First-principles data

Compound; Symmetry; observed; Method; Result
HfCl3; P6_3/mcm, hexagonal; -; PBE+D3(BJ); "density 4.623 g/cm³; mean distance to the nearest neighbour 2.517 Å; lattice constant a 6.321 Å; lattice constant c 5.914 Å; mean distance from the Hf site to its 6 nearest neighbours 2.517 Å"
GeZr3O8; P-4m2, tetragonal; -; DFT (PBE); "density 5.789 g/cm³; mean distance to the nearest neighbour 2.020 Å; lattice constant a 3.555 Å; lattice constant c 10.76 Å; mean distance from the Ge site to its 4 nearest neighbours 1.980 Å"
Li2AuNbO4; P-6m2, hexagonal; -; DFT (PBEsol); "density 5.693 g/cm³; mean distance to the nearest neighbour 1.996 Å; lattice constant a 3.515 Å; lattice constant c 10.02 Å; mean distance from the Au site to its 3 nearest neighbours 2.030 Å"
SiAl2; I4/mmm; -; DFT (PBE); "density 2.885 g/cm³; mean distance to the nearest neighbour 2.727 Å; lattice constant a 2.919 Å; lattice constant c 11.08 Å; mean distance from the Si site to its 12 nearest neighbours 2.791 Å"
Cd3SeTe2; P3m1; -; DFT (PBEsol); "density 5.792 g/cm³; mean distance to the nearest neighbour 2.720 Å; lattice constant a 4.495 Å; lattice constant c 22.00 Å; mean distance from the Cd site to its 4 nearest neighbours 2.754 Å"
BeCd2Te3; P3m1, trigonal; -; DFT (PBEsol); "density 5.676 g/cm³; mean distance to the nearest neighbour 2.622 Å; lattice constant a 4.372 Å; lattice constant c 10.90 Å; mean distance from the Be site to its 4 nearest neighbours 2.561 Å"
BaAl2ZrO6; P4/mmm; -; DFT (PBE); "density 5.824 g/cm³; mean distance to the nearest neighbour 2.018 Å; lattice constant a 3.783 Å; lattice constant c 7.543 Å; mean distance from the Zr site to its 12 nearest neighbours 2.542 Å"
Ge11C3; Cm; -; DFT (r2SCAN); "density 5.621 g/cm³; mean distance to the nearest neighbour 2.133 Å; lattice constant a 12.13 Å; lattice constant b 3.665 Å; lattice constant c 11.15 Å; β of the conventional cell 95.58 °"
fcc Co; -; density 8.8 g/cm³ (fcc, 298 K), a = 3.537 Å (alpha, fcc); DFT (PBE); "density 8.943 g/cm³; mean distance to the nearest neighbour 2.492 Å; lattice constant a 3.524 Å; mean distance from the Co site to its 12 nearest neighbours 2.492 Å"
Li3TaNb2O9; Cm; -; DFT (PBEsol); "density 4.796 g/cm³; mean distance to the nearest neighbour 1.905 Å; lattice constant a 5.655 Å; lattice constant b 5.508 Å; lattice constant c 11.82 Å; β of the conventional cell 92.01 °"
ReVS2Se2; P-6m2, hexagonal; -; PBE+D3(BJ); "density 6.985 g/cm³; mean distance to the nearest neighbour 2.430 Å; lattice constant a 3.254 Å; lattice constant c 11.90 Å; mean distance from the Re site to its 6 nearest neighbours 2.393 Å"
ordered Hf0.75Ti0.25Ge; Cmmm, orthorhombic; -; DFT (PBEsol); "density 9.685 g/cm³; mean distance to the nearest neighbour 2.630 Å; lattice constant a 7.504 Å; lattice constant b 10.62 Å; lattice constant c 3.761 Å; mean distance from the Ge site to its 6 nearest neighbours 2.656 Å"
Pd; -; density 12.02 g/cm³ (wrought metal), a = 3.89 Å (fcc, 298 K); DFT (PBE); "density 11.50 g/cm³; mean distance to the nearest neighbour 2.790 Å; lattice constant a 3.946 Å; mean distance from the Pd site to its 12 nearest neighbours 2.790 Å"
TiAgAl2; R3m; -; DFT (PBE); "density 5.181 g/cm³; mean distance to the nearest neighbour 2.817 Å; lattice constant a 2.887 Å; lattice constant c 27.93 Å; mean distance from the Ag site to its 12 nearest neighbours 2.886 Å"
rhombohedral Sb2Se3; R-3m; "Sb2Se3 (R-3m): a = 4.02 Å (film, 15 nm, RHEED); Sb2Se3 (orthorhombic, Pnma): density 5.84 g/cm³"; PBE+D3(BJ); "density 6.090 g/cm³; mean distance to the nearest neighbour 2.835 Å; lattice constant a 4.022 Å; lattice constant c 28.06 Å; mean distance from the Se site to its first shell of neighbours 2.887 Å"
Ca2SnO4; P21/c; -; DFT (PBEsol); "density 4.138 g/cm³; mean distance to the nearest neighbour 2.052 Å; lattice constant a 5.820 Å; lattice constant b 8.101 Å; lattice constant c 9.859 Å; β of the conventional cell 114.8 °"